Computed values

According to PBE+U, Sn2MnNaF11 in #12 has a total magnetic moment per atom of 0.33 μB per atom.
At the PBE level, Ag3Li3SbAs in #156 shows a formation energy per atom of -0.32 eV atom⁻¹.
At the PW91 level, CuAgNi in #156 (remark: doubtful: it includes the strain energy of another functional's geometry) shows a formation energy per atom of 0.18 eV atom⁻¹.
According to PBEsol, CoRu3Mo3 in #160 (ε_biax = -1.5% in the (0001) plane) has an ε_⊥ (normal to the (0001) plane) of 0.931 %.
At the PBE level, MnMoGe2 in P21 (+2% biaxial strain in the (001) plane) shows an average volume per atom of 15.3 Å³/atom.
At the PBE level, PdPt2Fe9 in #123 shows a formation energy per atom of -0.02 eV atom⁻¹.
According to r²SCAN+D4, GaP (gallium phosphide) in #166 (ε_biax = +1% in the (11-20) plane) (remark: without LO-TO splitting) has a highest-frequency Γ mode without LO–TO splitting of 461 1/cm. Measurements on unstrained GaP (F-43m) find a highest zone-centre phonon of 364.8 cm⁻¹ (far-infrared ellipsometry).
According to GFN1-xTB (tight binding), AlGa2As3 in #44 (under uniaxial strain of +2% in the [010] direction) has a frequency of the lowest Γ-point optical mode (negative values denote imaginary frequencies) of 61.75 1/cm.
At the PBEsol level, SnGeSi2O8 in Pm (+2.4% uniaxial strain along [001], other dimensions held) shows an orientationally averaged effective hole mass (harmonic average) of 1.481 mₑ, an E(ε) − E(0) of 5.284 meV atom⁻¹ and a tension-positive uniaxial stress of 7.831 GPa.
At the r²SCAN level, Ni2PAs in #12 shows an average DOS within approximately ±0.2 eV of the Fermi level of 0.400 states/eV per atom.
At the revPBE+D3(BJ) level, Ag3Au in #59 shows a computed energy gap of 0.00 eV.
At the r²SCAN level, Cu3Ru3Sc2C2 in #115 shows an average DOS within approximately ±0.2 eV of the Fermi level of 0.311 states/eV per atom.
According to r²SCAN, HfTaN in #129 has an average volume per atom of 14.4 Å³/atom.
According to PET-OMat-S (machine-learned potential), CoNiCu in I4mm (-1% uniaxial strain along [110]) has an average volume per atom of 11.1 Å³/atom.
According to optB88-vdW, NiPtFe6 in #123 (ε_biax = +2% in the (001) plane) has a total magnetic moment per atom of 2.12 μB per atom.
According to PET-OMAD-S (machine-learned potential), PbSiGe2 in P3m1 (+0.8% biaxial strain in the (0001) plane) has an E(ε) − E(0) of 1.067 meV atom⁻¹ and a mean in-plane normal stress in the tension-positive convention of 0.812 GPa.